Simulation summary

LaYCo (space group Immm), +1.6% uniaxial strain along [100]; HSE06; calculated band gap Eg 0.00 eV
AgCu2Br4 (space group I-4); PBEsol; formation energy from the elements -0.41 eV/atom
Sc2Cu2STe3 (space group C2, monoclinic); HSE06; calculated band gap Eg 0.43 eV
Hg2CdTeSSe (space group P21, monoclinic); r²SCAN; calculated band gap Eg 0.15 eV
rutile tungsten(IV) oxide (space group P42/mnm, tetragonal); r²SCAN; D(E) averaged from about 0.4 eV below to about 0.4 eV above EF 0.270 states/eV per atom; highest Γ-point phonon frequency of the simulation cell 727.0 1/cm
Sn2Si5Ge (space group Pm); r²SCAN; average distance d_avg from Ge to the 4 nearest atoms 2.456 Å; average distance d_avg from Si to the 4 nearest atoms 2.481 Å
Sr2WO5 (strontium tungsten oxide) (space group C2/c, monoclinic), biaxially strained by +2.4% in the (001) plane; r²SCAN; volume 15.2 Å³/atom
costibite CoSbS (space group Pmn21); HSE06 (remark: doubtful); calculated band gap Eg 0.70 eV [lab value: CoSbS (Pbca): optical gap 0.62 eV (roughly, below 200 K, by extrapolating the optical absorption edge, on a single crystal)]
ScZr3N (scandium zirconium nitride) (space group Pm-3m, cubic); r²SCAN; calculated band gap Eg 0.00 eV
Heusler Fe2MnSi, uniaxial strain ε = +0.75% along [001]; r²SCAN+SOC; D(E) averaged from about 0.2 eV below to about 0.2 eV above EF 0.866 states/eV per atom; largest atomic spin magnetic moment 2.836 Bohr magnetons; largest absolute orbital contribution to an atom's magnetic moment 0.018 Bohr magnetons
Al4SbBi3 (space group P-43m, cubic); HSE12s; calculated lowest direct bandgap 0.810 eV; harmonic mean of the directional hole effective masses 0.094 m0; G_VRH 29.14 GPa; Hill Young's modulus EH 72.94 GPa; c11 76.13 GPa; c12 35.37 GPa
Nb6WPt (space group I4/mmm); optB88-vdW; D(E) averaged from about 0.2 eV below to about 0.2 eV above EF 0.800 states/eV per atom